Mg₃Nb₆O₁₁ (space group P3̄m1, trigonal), substitutional Si on the O site (SiO) (next to 1 Mg and 3 Nb), 1 out of 22
functional: HSE
remark: doubtful: it includes the strain energy of another functional's geometry
ΔE_sub: 8.38 eV

Mg₄NiAu₂ (space group R3̄m, rhombohedral)
functional: rMS-RPBEl
remark: doubtful: it includes the strain energy of another functional's geometry
enthalpy of formation: -0.43 eV atom⁻¹

Mo₂CoB₂, (100) film, thickness ~11 Å, Rh replacing the outermost Co atoms
functional: r²SCAN
density of states N(E) averaged over approximately EF ± 0.2 eV: 0.667 states/eV per atom

Mn₂Co₃Ga (space group P3̄m1, trigonal), neutral Co on the Ga site (CoGa), supercell of 36 atoms
functional: r²SCAN
density of states N(E) averaged over approximately EF ± 0.4 eV: 0.757 states/eV per atom
spin polarization ratio near the Fermi energy: 22.54 %
net spin magnetic moment per cell: 55.53 μB
highest spin moment of any atom: 3.103 μB

MgCd3Te4 (space group Cm)
functional: DFT-LDA
remark: doubtful: it includes the strain energy of another functional's geometry
enthalpy of formation: -0.40 eV atom⁻¹

Ti₂Al₃, (100) film, ~8 Å slab cut parallel to {110} of the cubic parent structure, with Ge occupying the outermost Al sites
functional: HISS
density of states N(E) averaged over approximately EF ± 0.2 eV: 0.436 states/eV per atom

CmPd₃, (111) film, t ≈ 7 Å, Hf replacing the outermost Cm atoms
functional: DFT-LDA
vacuum work function: 5.07 eV

zeta-V₄C₃, (101̄1)-oriented surface, film thickness 5.0 Å
functional: GGA-PBEsol
density of states N(E) averaged over approximately EF ± 0.2 eV: 0.617 states/eV per atom

ZrTiN2 (space group I41/amd), (001) surface, 4.4 Å film
functional: DFT-LDA
remark: doubtful: it includes the strain energy of another functional's geometry
surface energy σ: 1.79 J m⁻²

MnZnGa₂ (space group P4/mmm, tetragonal)
functional: rev-vdW-DF2
density of states N(E) averaged over approximately EF ± 0.4 eV: 0.356 states/eV per atom
highest spin moment of any atom: 2.829 μB

Ta₂Ru₃Pd₃ (space group Pmmm, orthorhombic), substitutional Ag on the Pd site (AgPd) (next to 2 Pd, 6 Ru and 4 Ta), 1 out of 12
functional: HSE
density of states N(E) averaged over approximately EF ± 0.4 eV: 0.470 states/eV per atom

Cs₂SnHg₂Te₄ (space group C2/m, monoclinic)
functional: HSE
calculated minimum direct band gap: 1.309 eV

ScGa₄AlN₆ (space group P3m1, trigonal), neutral vacant N site (VN) (site 4 of 6), supercell of 36 atoms
functional: GGA-PBEsol
net spin magnetic moment per cell: 1.001 μB
highest spin moment of any atom: 0.161 μB

SrZn₂F₆ (space group C2/m, monoclinic), (010)-oriented surface, film thickness 4.0 Å
functional: HISS
calculated minimum direct band gap: 7.944 eV

Ca₂HgSn (space group Fm3̄m, cubic)
functional: GGA-PBEsol
V/N: 26.9 A^3/atom

Mg₂Ga (space group R32, rhombohedral), (101̄0)-oriented surface, film thickness 4.6 Å
functional: HSE
calculated energy gap: 0.00 eV

Ta₃InB₂ (space group P6₃/mmc, hexagonal), neutral vacant In site (VIn), supercell of 36 atoms
functional: MS-B86bl
density of states N(E) averaged over approximately EF ± 0.4 eV: 0.403 states/eV per atom

BaTiV₂O₈ (space group P3̄m1, trigonal)
functional: HSE
calculated largest eigenvalue gap in the neighborhood of the Fermi level: 3.759 eV
calculated gap between the highest occupied and lowest unoccupied levels: 3.759 eV

V₅W₂Cr (space group I4/mmm, tetragonal), (100)-oriented surface, film thickness 10.6 Å
functional: HSE
remark: doubtful: it includes the strain energy of another functional's geometry
surface energy σ: 3.05 J m⁻²

LaTiPO (space group P4/nmm, tetragonal)
functional: AM05
density of states N(E) averaged over approximately EF ± 0.4 eV: 0.517 states/eV per atom

ordered Ta₀.₅Nb₀.₅Ru₂Co (space group Pmm2, orthorhombic)
functional: r²SCAN
lattice parameter a: 3.791 Å
unit-cell parameter b: 3.815 Å
c: 7.540 Å

ordered BeS₀.₅Se₀.₅ (space group I4̄2d, tetragonal), substitutional As on the S site (AsS), 1 out of 8
functional: r2SCAN+rVV10
remark: doubtful
net spin magnetic moment per cell: 0.333 μB
highest spin moment of any atom: 0.100 μB

stannite Cu₂ZnGeS₄, substitutional B on the Zn site, 1 out of 4
functional: HSE
calculated largest eigenvalue gap in the neighborhood of the Fermi level: 0.286 eV
calculated gap between the highest occupied and lowest unoccupied levels: 0.000 eV
expt.: undoped Cu2ZnGeS4 (stannite, I-42m): band gap = 2.25 eV (300 K, direct)

ordered CdAs₁.₇₅P₀.₂₅ (space group P1, triclinic)
functional: r²SCAN
remark: doubtful
hole eff. mass (directional harmonic avg.): 0.613 m_0

tausonite (STO)
functional: SevenNet-l3i5 (machine-learned potential)
V/N: 12.3 A^3/atom
expt.: volume = 11.91 Å³/atom (diffraction)

TiMo3 (space group Cmmm), (010) surface, 6.7 Å film
functional: DFT-LDA
density of states N(E) averaged over approximately EF ± 0.2 eV: 1.291 states/eV per atom

Ga₆PAs₅ (space group Pm, monoclinic), substitutional Si on the Ga site (SiGa) (site 3 of 6), 1 out of 12
functional: r²SCAN
remark: doubtful
ΔE_sub: 1.63 eV

SrLaGe₄ (space group I4̄m2, tetragonal), (100)-oriented surface, film thickness 4.5 Å
functional: GGA-PBEsol
surface energy σ: 0.86 J m⁻²

Cs₃MnI₅ (space group I4/mcm, tetragonal), neutral vacant Cs site (VCs) (11-fold site), supercell of 36 atoms
functional: r²SCAN
mean outward displacement of first-shell atoms from the defect site: 0.027 Å
largest displacement magnitude among host-lattice atoms: 0.276 Å

Mg6RhAg (space group I4/mmm), neutral Rh-on-Mg antisite (13-fold site), 72-atom cell
functional: r²SCAN
density of states N(E) averaged over approximately EF ± 0.4 eV: 0.354 states/eV per atom

Li2PdSb (space group F-43m), neutral Li-on-Sb antisite, 32-atom cell, from the pure elements
functional: r2SCAN+D3(BJ)
E_form: 1.87 eV

YSi2 (space group P6/mmm), Li substituting for Si, 2.78% Li
functional: r2SCAN+SOC
density of states N(E) averaged over approximately EF ± 0.4 eV: 0.512 states/eV per atom